{"formula": "C18H4Cl4N4S4", "sg": "No. 2", "case": "at 1 GPa", "xc": "HSE06+D3", "computed band gap E_g [eV]": 1.86}
{"formula": "NbHf2TaSi4", "sg": "Pmmm", "xc": "r2SCAN+rVV10", "computed band gap E_g [eV]": 0.00}
{"formula": "CS14", "sg": "No. 166", "xc": "rVV10", "orientationally averaged effective hole mass (harmonic average) [m_0]": 2.920}
{"formula": "CdPO2F", "sg": "P21/m", "xc": "DD-r2SCANH", "computed band gap E_g [eV]": 3.94}
{"formula": "SnSSe", "sg": "Pmn21", "xc": "HSE06+D3", "lattice parameter a [angstrom]": 3.735, "cell parameter along the b axis [angstrom]": 6.451, "cell parameter along the c axis [angstrom]": 12.49, "ρ_calc [g/cm^3]": 5.068, "average nearest-neighbor distance [angstrom]": 2.601}
{"formula": "URhSn5", "sg": "No. 123", "xc": "PBEsol", "computed band gap E_g [eV]": 0.00}
{"formula": "Au8Mg3", "sg": "No. 12", "xc": "r2SCAN", "ρ_calc [g/cm^3]": 14.39, "average nearest-neighbor distance [angstrom]": 2.848, "lattice parameter a [angstrom]": 9.375, "cell parameter along the b axis [angstrom]": 4.011, "cell parameter along the c axis [angstrom]": 10.45, "β (conventional cell) [degrees]": 104.4}
{"formula": "CsRbBrI", "sg": "No. 123", "case": "-3% uniaxial strain along [100]", "xc": "GW (G0W0@PBE)", "computed band gap E_g [eV]": 5.96}
{"formula": "InI3 (indium(III) iodide)", "case": "2D form", "xc": "r2SCAN", "orientationally averaged effective hole mass (harmonic average) [m_0]": 0.663}
{"formula": "MgGeN2 (magnesium germanium nitride)", "sg": "No. 166", "xc": "r2SCAN", "enthalpy of formation [eV/atom]": -0.48}
{"formula": "MnNi5Al4", "sg": "No. 123", "xc": "MACE-MPA-0 (machine-learned potential)", "mean atomic volume [Å^3/atom]": 12.1}
{"formula": "V2Cu3Pd3", "sg": "Fmmm", "xc": "PBEsol", "computed band gap E_g [eV]": 0.00}
{"formula": "NaBaAgHfS4", "sg": "I-4", "xc": "SCAN+rVV10", "mean atomic volume [Å^3/atom]": 25.2}
{"formula": "YPt2B2C (yttrium platinum borocarbide)", "sg": "No. 139", "case": "-2% uniaxial strain along [001]", "xc": "PET-OMat-S (machine-learned potential)", "mean atomic volume [Å^3/atom]": 12.9}
{"formula": "Ni2PtAl3", "sg": "No. 156", "xc": "MACE-MPA-0 (machine-learned potential)", "single-crystal elastic constant C44 [GPa]": 55.17, "isotropic Poisson ratio (VRH)": 0.339, "isotropic aggregate V_P [km/s]": 5.094, "transverse acoustic velocity v_T in polycrystalline form [km/s]": 2.514, "Debye temperature Θ_D from the average sound velocity [K]": 350.9}
{"formula": "ScNaS2O8", "sg": "No. 12", "xc": "r2SCAN", "ρ_calc [g/cm^3]": 2.783, "average nearest-neighbor distance [angstrom]": 1.590, "lattice parameter a [angstrom]": 8.241, "cell parameter along the b axis [angstrom]": 5.306, "β (conventional cell) [degrees]": 90.04, "average nearest-neighbor distance at the 2-coordinate Na site [angstrom]": 2.364}
{"formula": "HfNb5MoN7", "sg": "No. 107", "xc": "MACE-MPA-0 (machine-learned potential)", "B_0 [GPa]": 304}
{"formula": "Ag2GeS3", "sg": "No. 36", "xc": "SCAN0", "computed band gap E_g [eV]": 2.55, "experiment": "band gap = 1.98 eV (optical absorption edge)"}
{"formula": "C4H8N2OS", "sg": "P21/c", "case": "at 4 GPa", "xc": "sX-LDA", "computed direct gap E_g,dir [eV]": 3.539}
{"formula": "Cl (chlorine)", "sg": "No. 14", "xc": "QSGW", "computed direct gap E_g,dir [eV]": 6.383}
{"formula": "Ni2CuIn4", "sg": "No. 166", "xc": "r2SCAN", "mean density of states in a window of roughly ±0.2 eV centred on E_F [states/eV per atom]": 0.503, "G_Hill [GPa]": 24.12, "polycrystalline Young's modulus (Hill) [GPa]": 66.26, "single-crystal elastic constant C11 [GPa]": 116.8, "single-crystal elastic constant C12 [GPa]": 73.85, "single-crystal elastic constant C13 [GPa]": 74.15}
{"formula": "Zr3GeP", "sg": "No. 2", "xc": "PET-OMAD-S (machine-learned potential)", "transverse acoustic velocity v_T in polycrystalline form [km/s]": 2.586, "Debye temperature Θ_D from the average sound velocity [K]": 320.1}
{"formula": "Ti4InPbN2", "sg": "No. 187", "case": "on the lattice of Ti4InGeN2", "xc": "r2SCAN", "average nearest-neighbor distance [angstrom]": 2.270, "average nearest-neighbor distance at the 12-coordinate Pb site [angstrom]": 2.967}
{"formula": "Hf6GaN", "sg": "R-3", "xc": "MACE-MPA-0 (machine-learned potential)", "enthalpy of formation [eV/atom]": -0.54}